Simulation summary

At the DFT-r2SCAN level, tetragonal CaHfN2 (P4/nmm) shows an enthalpy of formation of -1.62 eV/atom.

At the DFT-r2SCAN level, monoclinic LiO8Rb2Tc2 (C2) shows an enthalpy of formation of -1.81 eV/atom.

At the DFT-r2SCAN level, rhombohedral Ni7Ta2Ti4 (R-3m) shows a mean atomic volume of 13.2 Å3/atom.

As measured, KLiMn2O12Si4 (C2/m) has a volume of 11.74 Å³/atom (diffraction). According to r2SCAN+U, monoclinic KLiMn2O12Si4 (C2) has a mean atomic volume of 11.9 Å3/atom.